Calculated properties

ordered Ga₀.₅Al₀.₅Sb [R3m] by DFT-PBE => volume per atom 30.0 Å³/atom
WNb₂CN₂ [P3m1] by PET-OMAD-S (machine-learned potential) => volume per atom 10.6 Å³/atom
NiIrSi₂ [Pmc2₁] by PET-OMat-S (machine-learned potential) => volume per atom 13.3 Å³/atom
Sr₃P₄ [Fdd2] by DFT-r2SCAN => volume per atom 26.1 Å³/atom [lab value: volume 25.90 Å³/atom (diffraction)]
V₃B₄ [Immm] by MACE-MPA-0 (machine-learned potential) => volume per atom 8.6 Å³/atom [lab value: volume 8.62 Å³/atom (295 K, diffraction)]
LiI3O8 [P-4] by SevenNet-0 (machine-learned potential) => volume per atom 15.8 Å³/atom
TaW3Ge4Si4 [Cm] by DFT-r2SCAN => volume per atom 14.5 Å³/atom
Ag₄NaCl₅ [P-1] by PBE+D4 => volume per atom 21.5 Å³/atom
FeTa [Pm-3m] by DFT (LDA) => volume per atom 13.5 Å³/atom
ordered In₀.₂₅Ga₀.₇₅P₀.₂₅Sb₀.₇₅ [Pm] by MACE-MPA-0 (machine-learned potential) => volume per atom 29.0 Å³/atom
WC-type WN by PET-OMat-S (machine-learned potential) => volume per atom 10.4 Å³/atom [lab value: volume 10.23 Å³/atom (diffraction)]
Cs2PbSnBr2Cl4 [I4/mmm] by PET-MAD-S 1.6 (machine-learned potential) => volume per atom 37.2 Å³/atom
BiSb₃SeTe₅ [P1] by PET-OMAD-S+D3(BJ) (machine-learned potential) => volume per atom 29.2 Å³/atom
Pt₃Pd₃SiGe₂ [Pm] by DFT-r2SCAN => volume per atom 15.1 Å³/atom
zinc blende BeTe by DFT-PBEsol => volume per atom 22.0 Å³/atom
ordered Cd₀.₅Zn₀.₅Te [R3m] by DFT (LDA) => volume per atom 30.0 Å³/atom
SrLa2In [Fm-3m] by RPBE => volume per atom 37.0 Å³/atom
GaAl₂P₃ [Cmc2₁] by DFT-PBE => volume per atom 20.9 Å³/atom
In₆AsP₂Sb₃ [P31m] by DFT-PBE => volume per atom 31.8 Å³/atom
Zn₂CuNi [Pmmm] by DFT-PBEsol => volume per atom 11.9 Å³/atom
Sb₂Se₃ [Pnma] by PET-OMat-S+D3(BJ) (machine-learned potential) => volume per atom 26.4 Å³/atom [lab value: volume 26.92 Å³/atom (diffraction)]
InNa [Pm-3m] by PET-OMAD-S (machine-learned potential) => volume per atom 25.5 Å³/atom [lab value: InNa (Fd-3m): volume 24.63 Å³/atom (diffraction)]
Pd₅Ca [P6/mmm] by PET-OMat-S (machine-learned potential) => volume per atom 18.4 Å³/atom [lab value: volume 16.15 Å³/atom (diffraction)]
Ge₂Sb₂Te₅ [Cm] by DFT-PBEsol => volume per atom 29.7 Å³/atom
ordered PtGe₀.₅Si₀.₅ [Pmc2₁] by PET-MAD-S 1.6 (machine-learned potential) => volume per atom 15.8 Å³/atom
Na₂CsBO₃ [Pmmn] by DFT-PBE => volume per atom 15.0 Å³/atom [lab value: volume 14.52 Å³/atom (diffraction)]
GaAl2As3 [I-4m2] by DFT-PBEsol => volume per atom 23.0 Å³/atom
NbWMoVO₈ [Pmmm] by DFT-r2SCAN (remark: doubtful) => volume per atom 10.9 Å³/atom
SnSiGe2 [P-4m2] by GFN1-xTB (tight binding) => volume per atom 25.2 Å³/atom
ordered CaCl₁.₅Br₀.₅ [P-6m2] by DFT-PBEsol => volume per atom 34.2 Å³/atom
Al₃PtPd₃Ge [R3] by DFT-PBEsol => volume per atom 14.5 Å³/atom
AuAgNa₆O₂ [Fm-3m] by BLYP+D3(BJ) => volume per atom 17.7 Å³/atom